DFT results

Compound	Space group	System	measured	Theory	Remark	Result
trigonal CrF6InSn	P3	-	-	r2SCAN+rVV10	doubtful	effective mass of electrons 1.18 mₑ
VZr2Pt2S10	P-3m1	-	-	r2SCAN+D3(BJ)	-	formation energy from the elements -1.13 eV/atom
tetragonal CMn2Sn2Zr2	I4/mmm	on the lattice of Mn2Zr2CGe2	-	PBEsol	-	calculated band-gap energy 0.00 eV
Cd5S4Te	I-4	-	-	r2SCAN	-	effective mass of electrons 0.13 mₑ
hexagonal P4ScZr	P6/mmm	-	-	LDA	-	DOS within ~0.2 eV of EF 0.537 states/eV per atom
rhombohedral CdMgMn2Te4	R3m	-	-	HSE12s	not the ground state	effective mass of electrons 0.14 mₑ
tetragonal Ag2Pd5Te	I4mm	-2.4% uniaxial strain along [001]	-	PBEsol+DMFT	-	largest paramagnetic-state d-shell local moment at long times 0.028 μB; instantaneous d-shell moment (maximum over sites) 0.629 μB; ratio of the quasiparticle effective mass to the band mass 1.042
cubic Ca3O4Pb	Pm-3m	-	-	SevenNet-l3i5 (machine-learned potential)	-	bulk modulus B0 94 GPa
rhombohedral Au2PdSn4	R-3m	-	-	r2SCAN	-	C33 120.3 GPa; C44 14.20 GPa; Poisson's ratio (Hill) 0.405; polycrystalline longitudinal elastic wave velocity vl 3.272 km/s; polycrystalline transverse sound velocity 1.308 km/s; elastic Debye temperature θD 155.1 K
InGaSb2	P4/mmm	+1% uniaxial strain along [110]	-	LDA	-	DOS within ~0.2 eV of EF 0.593 states/eV per atom; avg. Fermi velocity vF 8.614 10⁵ m/s
Ca2LaCuSe4	Cmmm	-	-	HSE06	-	calculated minimum direct band gap 2.711 eV
tetragonal Ag2LiNbSe4	P-42m	-	-	r2SCAN	-	volume 30.0 Å3/atom
K6Fe2O5	Cm	-	-	r2SCAN	-	maximum local spin moment 3.450 μB
CaLu2O4	Fd-3m	-	-	r2SCAN	-	effective mass of electrons 0.41 mₑ
orthorhombic Al6Ir5Pt	Cmmm	-	-	r2SCAN	-	DOS within ~0.4 eV of EF 0.241 states/eV per atom
orthorhombic Pb4S3Te	Amm2	-	-	r2SCAN	-	formation energy from the elements -0.60 eV/atom
rhombohedral BeHg6Te7	R3	-	-	PET-OMAD-S (machine-learned potential)	-	formation energy from the elements -0.16 eV/atom
tetragonal Ru4W	I4/m	-	-	MACE-MPA-0 (machine-learned potential)	-	lowest zone-center optical phonon frequency (negative if imaginary) 110.4 cm⁻¹
rhombohedral CGaTa2	R-3m	-	-	MS2	-	DOS within ~0.2 eV of EF 0.450 states/eV per atom; avg. Fermi velocity vF 5.125 10⁵ m/s
rhombohedral AuBa2Co	R3m	on the lattice of Ba2IrAu	-	r2SCAN	-	avg. NN distance rNN 3.015 Å; Co-site bond length averaged over the 3 nearest neighbours 2.654 Å
cubic CuPt7	Fm-3m	-	volume 14.77 Å³/atom (diffraction)	PBEsol	-	volume 14.6 Å3/atom
trigonal Bi2Li3Pr	P-3m1	-	a = 4.667 Å (single crystal, 200 K, single-crystal X-ray diffraction)	PBEsol	-	lattice parameter a 4.641 Å; unit-cell edge length c 7.388 Å; density 6.985 g/cm3; avg. NN distance rNN 2.882 Å
LiCN	Pnma	-	a = 8.73, b = 3.73, c = 6.52 Å (diffraction, on the paper's own axes), density 1.0755 g/cm³ (orthorhombic)	PBEsol	-	lattice parameter a 8.669 Å; cell parameter along the b axis 3.657 Å; unit-cell edge length c 6.581 Å; density 1.049 g/cm3; avg. NN distance rNN 1.466 Å
Mg3Sc4Al	P4/mmm	-	-	SevenNet-0 (machine-learned potential)	without LO-TO splitting	highest Γ-point phonon frequency 196 cm⁻¹
rhombohedral BaCl6V	R-3	-	-	PBEsol+DMFT	-	largest paramagnetic-state d-shell local moment at long times 1.061 μB; instantaneous d-shell moment (maximum over sites) 1.675 μB
orthorhombic AuCoFeV	Pmmm	-	-	LDA	doubtful: it includes the strain energy of another functional's geometry	formation energy from the elements -0.03 eV/atom
Pd4AgAu2	C2	C2 order	-	r2SCAN	-	volume 16.0 Å3/atom
monoclinic C18H10Se2	P21/c	-	-	HSE06+D3(BJ)	-	calculated band-gap energy 2.92 eV
cubic BaO6SrTiV	F-43m	on the lattice of SrBaZrVO6	-	PBEsol	-	net magnetization 0.09 μB per atom
Ca2W2N5	C2/m	+1.5% shear strain between [010] and [001]	-	r2SCAN	-	calculated band-gap energy 0.00 eV
tetragonal S2W3	I4/mmm	-	-	LDA (VWN)	-	DOS within ~0.2 eV of EF 0.792 states/eV per atom
tetragonal Au4CaIn2	I4/mmm	-1% biaxial strain in the (100) plane	-	HSE06	-	DOS within ~0.2 eV of EF 0.254 states/eV per atom